crystal & symmetry & case & functional & result & measured \\
\hline
ordered ZnSe$_{0.75}$S$_{0.25}$ & I$\bar{4}$2m & - & r²SCAN & shallow-donor binding energy in the hydrogenic effective-mass approximation 24.0 meV; hydrogenic donor radius 32.3 angstrom; static dielectric constant for point-charge screening 9.3 & - \\
Au & Fm-3m & - & r²SCAN & magnetic moment 0.00 μB per atom & - \\
GaSr$_3$P$_3$ & Cmce & - & r²SCAN & D$_{calc}$ 3.77 g/cm³; formation energy with respect to competing phases -50 meV atom⁻¹; cohesive energy of the solid 3.81 eV atom⁻¹ & - \\
GaAl2P3 & Cc & - & QSGW with the vertex & bandgap E$_g$ (QSGW + vertex) 2.66 eV; minimum vertical gap E$_g$,dir at the vertex-corrected QSGW level 3.00 eV & - \\
RbSn3As3 & Pnma & - & r2SCAN+rVV10 & magnetic moment 0.00 μB per atom & - \\
Hf3Ta2Ge3C & P63/mcm & - & r²SCAN & cell volume per atom 16.1 Å³ per atom & - \\
lanthanum yttrium oxide & Ibca & - & HSE & calculated electronic band gap 4.82 eV & - \\
AsTeSe$_4$(100) & C2/m & - & r2SCAN+rVV10 & E$_{vac}$ − E$_F$ 5.55 eV & - \\
GeMoO$_2$ & R$\bar{3}$m & - & r2SCAN+rVV10 & magnetic moment 0.00 μB per atom & - \\
WTaCsO$_6$(011) & Imma & - & r²SCAN & surface energy σ 1.34 J m⁻² & - \\
CoTiSi & Pnma & - & r²SCAN & cell volume per atom 12.9 Å³ per atom & - \\
W$_2$Rb$_3$N$_5$ & I4$_1$ & - & r²SCAN & cell volume per atom 21.3 Å³ per atom & - \\
WC-type NbN & P-6m2 & (30-31) surface & r²SCAN & surface energy σ 2.93 J m⁻² & - \\
Heusler GaHfNi$_2$ & - & - & r²SCAN & shear elastic modulus 40 GPa; Young's modulus of elasticity 112 GPa & - \\
Ir$_3$ScB & Pm$\bar{3}$m & - & r²SCAN & cell volume per atom 14.0 Å³ per atom & volume 12.79 Å³/atom (diffraction) \\
Gd7MnSc8O16 & R-3m & - & r²SCAN & E$_f$ -2.96 eV atom⁻¹ & - \\